Computed values

We ran r2SCAN+U+rVV10 on Ni(NO3)2·2H2O (P21/c) (remark: the magnetic order is undecided) and found that its largest atomic moment is 1.72 μB, its magnetisation is 0.17 T and its lead of parallel spins over the best other order is 0.0 meV per magnetic atom. When Cu$_2$Pt$_4$Rh (R$\bar{3}$m) is calculated with r²SCAN (remark: the magnetic order is undecided), the largest atomic moment is 0.53 μB, the magnetisation is 0.12 T, the size of the spin polarisation at Fermi level is 9 % and the lead of parallel spins over the best other order is 1 meV per magnetic atom. We ran r²SCAN on LuMoO3 (Pnma) and found that its largest atomic moment is 1.50 μB, its magnetisation is 0.00 T and its lead of parallel spins over the best other order is -145 meV per magnetic atom. We ran r²SCAN on V$_2$La$_2$NaKO$_8$ (P2$_1$/m) and found that its largest atomic moment is 0.67 μB, its magnetisation is 0.00 T and its lead of parallel spins over the best other order is -68 meV per magnetic atom. We ran SCAN on V$_3$Ti$_2$Sr$_6$O$_{16}$ (I4/mmm) (remark: the magnetic order is undecided) and found that its largest atomic moment is 0.84 μB, its magnetisation is 0.11 T, its size of the spin polarisation at Fermi level is 99 % and its lead of parallel spins over the best other order is 0.0 meV per magnetic atom. We ran r²SCAN on Hf$_2$Y$_{19}$N$_{23}$ (P4/mmm) (remark: the magnetic order is undecided) and found that its largest atomic moment is 0.08 μB, its magnetisation is 0.01 T and its size of the spin polarisation at Fermi level is 15 %. We ran r²SCAN on Al$_5$V$_2$Ge (P$\bar{4}$m2) and found that its largest atomic moment is 0.52 μB, its magnetisation is 0.00 T, its size of the spin polarisation at Fermi level is 0.00 % and its lead of parallel spins over the best other order is -4.2 meV per magnetic atom. We ran r²SCAN on inverse Heusler CoFe$_2$Ge and found that its largest atomic moment is 2.84 μB, its magnetisation is 1.49 T, its size of the spin polarisation at Fermi level is 40 % and its lead of parallel spins over the best other order is 99.7 meV per magnetic atom. When it is measured, the saturation moment per atom is 1.25 μB (polycrystal, 5 K, SQUID magnetometry at 5 T). When Ti$_2$MnO$_6$ (P4$_2$/mnm) is calculated with r2SCAN+U, the largest atomic moment is 2.59 μB, the magnetisation is 0.00 T and the lead of parallel spins over the best other order is -3 meV per magnetic atom. When Zn$_3$Mg$_{12}$CuTe$_{16}$ (I$\bar{4}$3m) is calculated with r2SCAN+rVV10, the largest atomic moment is 0.23 μB, the magnetisation is 0.01 T and the size of the spin polarisation at Fermi level is 57 %. We ran r2SCAN+U on elpasolite FeNaRb$_2$F$_6$ and found that its largest atomic moment is 4.09 μB, its magnetisation is 0.00 T and its lead of parallel spins over the best other order is -1 meV per magnetic atom. When Bi$_2$VNb$_4$ (I4/mmm) is calculated with r²SCAN, the largest atomic moment is 1.28 μB, the magnetisation is 0.00 T, the size of the spin polarisation at Fermi level is 0.00 % and the lead of parallel spins over the best other order is -35 meV per magnetic atom. When NaUO3 (Pnma) is calculated with r²SCAN, the largest atomic moment is 0.91 μB, the magnetisation is 0.00 T and the lead of parallel spins over the best other order is -10 meV per magnetic atom. Measurements on it find an ordered moment of 0.2 μB (for U, roughly, at a low temperature, by neutron diffraction, on a powder). We ran r²SCAN on MnCo$_2$Ge (Cmcm) and found that its largest atomic moment is 3.23 μB, its magnetisation is 1.27 T, its size of the spin polarisation at Fermi level is 60 % and its lead of parallel spins over the best other order is 91 meV per magnetic atom. When MnCo2Ge (L21, Fm-3m) is measured, the saturation magnetisation is 1.259 T. When MnCo2Ge (Fm-3m) is measured, the ordered moment is 3.25 μB (for Mn, XMCD). When Fe$_5$Ca$_6$Ge$_5$O$_{24}$ (I4$_1$/a) is calculated with r2SCAN+U (remark: the magnetic order is undecided), the largest atomic moment is 4.06 μB and the magnetisation is 0.22 T. When ZnCo$_2$Nb (Fm$\bar{3}$m) is calculated with r²SCAN, the largest atomic moment is 1.37 μB, the magnetisation is 0.00 T, the size of the spin polarisation at Fermi level is 0.00 % and the lead of parallel spins over the best other order is -95 meV per magnetic atom. We ran r²SCAN on W$_8$V$_2$TiCsSi$_{22}$N$_{44}$ (Pm) and found that its largest atomic moment is 0.32 μB, its magnetisation is 0.00 T and its lead of parallel spins over the best other order is -10 meV per magnetic atom. We ran r²SCAN on VGd$_2$O$_2$Se$_2$ (C2/m) and found that its largest atomic moment is 6.82 μB, its magnetisation is 0.00 T and its lead of parallel spins over the best other order is -33 meV per magnetic atom. We ran r²SCAN on GaNi$_3$Mn$_2$ (Immm) and found that its largest atomic moment is 3.76 μB, its magnetisation is 1.53 T, its size of the spin polarisation at Fermi level is 51 % and its lead of parallel spins over the best other order is 23.3 meV per magnetic atom. We ran HSE on layered lithium chromite (R$\bar{3}$m) and found that its largest atomic moment is 2.43 μB, its magnetisation is 0.00 T and its lead of parallel spins over the best other order is -49 meV per magnetic atom. When LiCrO2 (R-3m) is measured, the ordered moment is 2.68 μB (for Cr, neutron diffraction). When Cr$_4$Si$_2$O$_9$F$_2$ (P321) is calculated with r2SCAN+U+rVV10, the largest atomic moment is 2.40 μB, the magnetisation is 0.00 T and the lead of parallel spins over the best other order is -101 meV per magnetic atom. We ran r2SCAN+U on ZrCu$_{16}$La$_7$O$_{32}$ (P1) (remark: the magnetic order is undecided) and found that its largest atomic moment is 0.64 μB, its magnetisation is 0.16 T and its lead of parallel spins over the best other order is 1 meV per magnetic atom. We ran r2SCAN+U+rVV10 on WMo2O6 (P42/mnm) and found that its largest atomic moment is 1.66 μB, its magnetisation is 0.00 T and its lead of parallel spins over the best other order is -67 meV per magnetic atom. When Ta$_4$Cu$_2$NaO$_{12}$ (Immm) is calculated with HSE, the largest atomic moment is 0.75 μB and the magnetisation is 0.05 T. We ran r²SCAN on Ni$_2$Co$_2$Li (P$\bar{3}$m1) (remark: the magnetic order is undecided) and found that its largest atomic moment is 1.90 μB, its magnetisation is 0.99 T, its size of the spin polarisation at Fermi level is 66 % and its lead of parallel spins over the best other order is 3 meV per magnetic atom. We ran r²SCAN on Al$_8$Ga$_8$MnCdMg$_6$O$_{32}$ (P1) (remark: the magnetic order is undecided) and found that its largest atomic moment is 4.11 μB, its magnetisation is 0.11 T and its lead of parallel spins over the best other order is 0.0 meV per magnetic atom. When Ir$_2$CoTa (P4/mmm) is calculated with r²SCAN, the largest atomic moment is 1.44 μB, the magnetisation is 0.00 T, the size of the spin polarisation at Fermi level is 0.00 % and the lead of parallel spins over the best other order is -61 meV per magnetic atom. When Ga$_7$Ni$_{24}$Fe (Pm$\bar{3}$m) is calculated with r²SCAN, the largest atomic moment is 3.22 μB, the magnetisation is 0.40 T and the size of the spin polarisation at Fermi level is 53 %. When ZrTl2 (P4/mmm) is calculated with r²SCAN, the largest atomic moment is 0.32 μB, the magnetisation is 0.00 T, the size of the spin polarisation at Fermi level is 0.00 % and the lead of parallel spins over the best other order is -9 meV per magnetic atom. We ran r²SCAN on Sc$_5$O (C2/c) (remark: the magnetic order is undecided) and found that its largest atomic moment is 0.08 μB, its magnetisation is 0.08 T and its size of the spin polarisation at Fermi level is 4 %. When CuIrNi$_6$ (Cmmm) is calculated with r²SCAN, the largest atomic moment is 0.87 μB, the magnetisation is 0.59 T, the size of the spin polarisation at Fermi level is 57 % and the lead of parallel spins over the best other order is 21 meV per magnetic atom. When RbV4O10 (P-1) is calculated with PBE0 (remark: the magnetic order is undecided), the largest atomic moment is 0.65 μB, the magnetisation is 0.00 T and the lead of parallel spins over the best other order is 0.0 meV per magnetic atom.